## PtSbSe in Pmn21, (010) surface, 10.3 Å film
MACE-MPA-0 (machine-learned potential) results
γ_surf: 1.13 J/m^2

## Sr2Ir3AgGe4 in C222, neutral Ir vacancy (4-fold site), 30-atom cell, from the pure elements
MS-B86bl results
remark: doubtful: it includes the strain energy of another functional's geometry
formation energy E_f: 0.47 eV

## rhombohedral Al7P4Sb3 in R3, neutral phosphorus antisite on the antimony site, 42-atom cell, chemical potentials of the pure elements
DFT-PBEsol results
formation energy E_f: -0.81 eV

## CaLaCo4Ge4 in P4/mmm
DFT-PBEsol results
bulk modulus K: 116 GPa

## monoclinic Cu2TeSe3 in Cc
TM results
remark: doubtful: it includes the strain energy of another functional's geometry
ΔHf: 0.03 eV per atom

## triclinic Ta2MnF12 in P-1
rVV10 results
Hill shear modulus: 12.32 GPa
Hill-averaged Young's modulus: 30.34 GPa
highest spin magnetic moment among all atomic sites: 4.362 μ_B
Poisson's ratio from the Hill-averaged bulk and shear moduli: 0.231

## rock-salt CdTe
DFT-r2SCAN results
mean atomic volume: 28.2 Å3/atom
measured: CdTe (F-43m): volume = 34.01 Å³/atom (diffraction)

## orthorhombic Co6TaTi5 in Cmmm, (010) surface, film thickness 6.3 Å
DFT-r2SCAN results
remark: doubtful
net magnetic moment μ: 0.13 μ_B/atom